Calculated properties

Crystal, Symmetry, System, Method, Remark, Result, measured
beta-manganese(IV) oxide, P4₂/mnm, -, MS-PBEl, -, density of states N(E) averaged over approximately EF ± 0.4 eV 0.045 states/eV per atom; maximum spin magnetic moment on a single atom 2.611 μB, "ordered moment 2.34 μB (rutile, for Mn, neutron scattering)"
Ti23SbAl8C16, P3m1, -, DFT-LDA, -, density of states N(E) averaged over approximately EF ± 0.4 eV 0.351 states/eV per atom, -
SrMg6La5, C2/m, -, TASK, -, density of states N(E) averaged over approximately EF ± 0.4 eV 0.906 states/eV per atom, -
Mg₅Zn₄, I4/mmm, "point defect Ga(Zn), substituted fraction x = 1/12", BEEF-vdW, -, density of states N(E) averaged over approximately EF ± 0.4 eV 0.348 states/eV per atom, -
TiRhAs, Pnma, "point defect Mn(Ti), substituted fraction x = 1/8", r²SCAN+rVV10, -, density of states N(E) averaged over approximately EF ± 0.4 eV 0.489 states/eV per atom; spin polarization near the Fermi level 9.41 %; net spin magnetic moment per cell 3.5 μB; maximum spin magnetic moment on a single atom 4.034 μB, -
Rh₃Co₄, I4/mmm, -, r2SCAN meta-GGA, -, density of states N(E) averaged over approximately EF ± 0.4 eV 1.050 states/eV per atom; spin polarization near the Fermi level -40.79 %; maximum spin magnetic moment on a single atom 1.987 μB, -
In₂Ga₃Sb₅, F222, "point defect S(Sb) (next to 4 Ga and 2 Sb), substituted fraction x = 1/15", DFT (PBEsol), -, density of states N(E) averaged over approximately EF ± 0.4 eV 0.406 states/eV per atom, -
La₂TiIr₄Ge₃, P4̄m2, "point defect Laᵢ⁰, 30-site supercell", r²SCAN+SOC, "doubtful: the average over energy may be far from the value at the Fermi level itself, and can even change the other way", density of states N(E) averaged over approximately EF ± 0.4 eV 0.529 states/eV per atom, -
A15 V3Ir, Pm-3n, "W substituting for Ir, 1 in 8", HISS, -, density of states N(E) averaged over approximately EF ± 0.4 eV 0.425 states/eV per atom, -
Zr₂PdSi₂, Immm, "point defect Pd(Si)⁰, 35-site supercell", r2SCAN meta-GGA, -, density of states N(E) averaged over approximately EF ± 0.4 eV 0.565 states/eV per atom, -
Y₂Ni₄ZnAs₃, P4̄m2, "point defect v(Ni)⁰ (site 2 of 3), 30-site supercell", HSE06 hybrid DFT, -, density of states N(E) averaged over approximately EF ± 0.4 eV 0.355 states/eV per atom, -
RuPt6Pd, P4/mmm, -, HSE06 hybrid DFT, -, density of states N(E) averaged over approximately EF ± 0.4 eV 0.998 states/eV per atom, -
Ca₂RhIn₈, P4/mmm, -, DFT (PBEsol), -, density of states N(E) averaged over approximately EF ± 0.4 eV 0.412 states/eV per atom, -
Pd₆Ge₂S, P6̄2m, "point defect Mn(Pd) (4-fold site), dopant: Mn, 16.7%", r2SCAN meta-GGA, -, density of states N(E) averaged over approximately EF ± 0.4 eV 0.347 states/eV per atom; spin polarization near the Fermi level 2.77 %; net spin magnetic moment per cell 2.415 μB; maximum spin magnetic moment on a single atom 2.934 μB, -
CoAu₃Al₆, P3m1, -, r2SCAN meta-GGA, -, density of states N(E) averaged over approximately EF ± 0.4 eV 0.221 states/eV per atom, -
Rh₂AsBi, P2₁/c, -, r2SCAN meta-GGA, -, density of states N(E) averaged over approximately EF ± 0.4 eV 0.520 states/eV per atom, -
PtAgCu₆, P4/mmm, -, r²SCAN-L, -, density of states N(E) averaged over approximately EF ± 0.4 eV 0.276 states/eV per atom, -
La₃PdAl₃Si₂, P31m, "point defect Sn(Si), substituted fraction x = 1/12", optB86b-vdW, -, density of states N(E) averaged over approximately EF ± 0.4 eV 0.495 states/eV per atom, -
MoVS3Se, Pmm2, -, vdW-DF2, -, density of states N(E) averaged over approximately EF ± 0.4 eV 0.564 states/eV per atom, -
FePt₄Pd₄, I4/mmm, "point defect Cᵢ⁰, 27-site supercell", MS1, -, density of states N(E) averaged over approximately EF ± 0.4 eV 0.890 states/eV per atom; spin polarization near the Fermi level -14.41 %; maximum spin magnetic moment on a single atom 3.478 μB, -
ScTi3Co6Ni2, R3m, -, DFT (PBEsol), -, density of states N(E) averaged over approximately EF ± 0.4 eV 1.275 states/eV per atom; spin polarization near the Fermi level -16.97 %; maximum spin magnetic moment on a single atom 0.682 μB, -
HfRhNiZn, I4̄m2, "point defect Zr(Hf), substituted fraction x = 1/8", DFT (PBEsol), -, density of states N(E) averaged over approximately EF ± 0.4 eV 0.387 states/eV per atom, -
Sr2HfAlO6, Fm-3m, "neutral Hf vacancy, 40-atom cell", BLYP, -, density of states N(E) averaged over approximately EF ± 0.4 eV 0.827 states/eV per atom, -
Co₃Ag₂Cu₃, Cm, -, r2SCAN meta-GGA, -, density of states N(E) averaged over approximately EF ± 0.4 eV 0.599 states/eV per atom; spin polarization near the Fermi level -56.29 %; maximum spin magnetic moment on a single atom 2.045 μB, -
HfSbS₄, -, "point defect P(S) (next to 2 Hf and 1 Sb) in a sheet, substituted fraction x = 1/24", DFT (PBEsol), -, density of states N(E) averaged over approximately EF ± 0.4 eV 0.266 states/eV per atom, -
Hf₂Ni, I4/mcm, -, WC, -, density of states N(E) averaged over approximately EF ± 0.4 eV 1.151 states/eV per atom, -
MoReS₃Te, Pm, "point defect P(S) (site 1 of 3), dopant: P, 16.7%", LDA (VWN), -, density of states N(E) averaged over approximately EF ± 0.4 eV 0.459 states/eV per atom, -
Ca2CuO3, Immm, "In substituting for Cu, 1 in 5", r2SCAN meta-GGA, -, density of states N(E) averaged over approximately EF ± 0.4 eV 0.160 states/eV per atom, -
Pd₁₄ZnAs, Amm2, -, HSE06 hybrid DFT, -, density of states N(E) averaged over approximately EF ± 0.4 eV 0.693 states/eV per atom, -
FeCo₂S₄, I4₁/amd, "point defect Fe(Co)⁰, 28-site supercell", HSE06 hybrid DFT, -, density of states N(E) averaged over approximately EF ± 0.4 eV 0.372 states/eV per atom, -
Ba₂IrNiO₆, Fm3̄m, "point defect Co(Ni), substituted fraction x = 1/4", DFT (PBEsol), "doubtful: the moment doesn't fit the electron count, so bands are partly filled on this k-mesh", density of states N(E) averaged over approximately EF ± 0.4 eV 0.500 states/eV per atom; spin polarization near the Fermi level -7.11 %; net spin magnetic moment per cell 20.74 μB; maximum spin magnetic moment on a single atom 2.705 μB, -
Sr₃Ag₂Zn₂P₄, P3̄m1, -, vdW-DF2, -, density of states N(E) averaged over approximately EF ± 0.4 eV 0.089 states/eV per atom, -